Calculated properties

In the lab, LiIO3 (P63) shows a band gap of 4.0 eV (298 K). HSE06@PBE predicts that alpha-LiIO₃ has a calculated bandgap of 5.0 eV.

revTPSS predicts that InI in Cmcm has a calculated lowest direct bandgap of 1.350 eV.

As measured, NiTiO3 (R-3) has an ordered moment of 2.25 μB (for Ni). DFT-PBE gives ilmenite NiTiO₃ a largest local spin magnetic moment μ_spin of 1.536 Bohr magnetons.

PET-OMat-S (machine-learned potential) predicts that the (010) surface of VSn2 in Fddd (4.7 Å film) has a specific surface energy of 0.9 J/m2.

PW91 predicts that neutral antisite carbon on the silicon sublattice in TiSi₂C₃ in I4̄m2 (54-atom cell, from the pure elements) (remark: doubtful: it includes the strain energy of another functional's geometry) has an E_f of 4.0 eV.

DFT (LDA) predicts that a (100)-oriented surface of PtNiSi₂ in Pmn2₁ (5.2 Å film) has a work function of 4.9 eV.

DFT-PBEsol gives a (100)-oriented surface of ordered Hf₀.₅Zr₀.₅Si in Pmn2₁ (3.8 Å film) a mean nearest-neighbour (NN) spacing of 2.558 angstrom, a z_max − z_min of the slab's atomic positions of 2.122 angstrom and a smallest interatomic separation of 2.417 angstrom.

optB88-vdW predicts that the (010) surface of Ge5SSe2Te2 in Cm (8.0 Å film) (remark: doubtful: it includes the strain energy of another functional's geometry) has a specific surface energy of 0.4 J/m2.